## Ti$_4$ZrN$_5$ (space group I4/m, No. 87), (001) surface, 4.3 Å film
DFT (PBEsol) results
electronic DOS in a window of about ±0.2 eV centered on the Fermi energy: 0.481 states/eV per atom

## Ge, (001) surface, 14.4 Å film, hydrogen-capped
DFT (PBE) results
surface energy γ relative to the bulk crystal and gas-phase H$_2$: 0.610 J/m²

## GaSb, (110) film, about 9 Å thick
DFT (LDA) results
electron affinity (EA): 4.25 eV

## PtRbCsCl$_6$ (space group F$\bar{4}$3m, No. 216)
HSE06@PBE results
calculated energy gap: 3.38 eV

## Al$_2$NP (space group R3m, No. 160), (11$\bar{2}$0) surface, 8.6 Å film
rSCAN results
remark: doubtful: it includes the strain energy of another functional's geometry
specific surface energy: 0.50 J/m²

## Mg3Zn2HgO6 (space group C2), N substituting for O (site 2 of 3), 1 in 18
PBE+D3 results
cell spin magnetic moment: 1 μB
largest single-site spin moment (m$_{max}$): 0.692 μB

## PdTeSe (space group P3m1, No. 156), Br$_\text{Te}$, 1 in 9
DFT (PBEsol) results
electronic DOS in a window of about ±0.4 eV centered on the Fermi energy: 0.431 states/eV per atom

## Co$_3$Se$_4$ (space group C2/m, No. 12), (001) surface, 15.8 Å film
DFT (LDA) results
remark: doubtful
specific surface energy: 1.45 J/m²

## Sn$_3$CuAu$_2$ (space group P$\bar{6}$m2, No. 187)
DFT (PBEsol) results
volume per atom: 21.1 Å³/atom

## PdK$_2$As$_2$ (space group Cmcm, No. 63), (100) surface, 13.2 Å film
DFT (PBE) results
calculated energy gap: 0.25 eV

## MoSeTe (space group P-3m1), sheet, 4 layers
DFT (r2SCAN) results
electron affinity (EA): 4.49 eV

## BaS$_2$ (space group C2/c, No. 15), (010) surface, 4.8 Å film
PBE+D4 results
calculated energy gap: 1.85 eV
measured: BaS2 (C2/c): band gap 2.72 eV (nanostructure, diffuse reflectance)

## ScInAl2N4 (space group R-3m)
DFT (PBE) results
bulk elastic modulus: 209 GPa

## Ga$_2$Ag$_2$ZrSr (space group Imm2, No. 44), (100) surface, 4.3 Å film
DFT (r2SCAN) results
remark: doubtful: it includes the strain energy of another functional's geometry
specific surface energy: 0.97 J/m²

## Pd$_2$YSb$_2$ (space group P4/nmm, No. 129)
DFT (PBEsol) results
electronic DOS in a window of about ±0.2 eV centered on the Fermi energy: 0.513 states/eV per atom

## WC-type NbN (space group P$\bar{6}$m2, No. 187)
DFT (PBE) results
E$_f$: -1.18 eV/atom
measured: NbN (phase not stated): formation enthalpy -235.1 kJ/mol (298 K)

## Mg2SnSiN4 (space group Pm)
DFT (PBE) results
volume per atom: 12.6 Å³/atom

## SrS, (001) thin film, about 9 Å thick, with Pb for the outermost Sr
optB88-vdW results
IP: 4.40 eV

## SnZrS$_4$, (110) thin film, about 8 Å thick ({100} on the underlying cubic axes), with Te for the outermost S
DFT (r2SCAN) results
electron affinity (EA): 5.31 eV

## Cd$_4$S$_3$Se (space group P3m1, No. 156), Au$_\text{Cd}$ (site 4 of 4), 6.25% Au
DFT (PBEsol) results
remark: doubtful
mean dopant–neighbour distance over the 4 closest atoms: 2.478 Å

## LaYNb2O8 (space group C2)
PBE0@PBE results
calculated maximum bandgap in the neighbourhood of the Fermi energy: 6.250 eV
calculated HOMO-LUMO gap: 6.250 eV

## Zn2GaAl2InO8 (space group C2/m)
MACE-MPA-0+D3(BJ) (machine-learned potential) results
volume per atom: 10.7 Å³/atom

## LiF, (001) surface, 5.9 Å film
PBE+D3(BJ) results
specific surface energy: 0.67 J/m²
measured: LiF (Fm-3m): surface energy 0.34 J/m² (single crystal)

## Zn5S4Te (space group I-4m2)
DFT (PBEsol) results
m$_e$*: 0.15 mₑ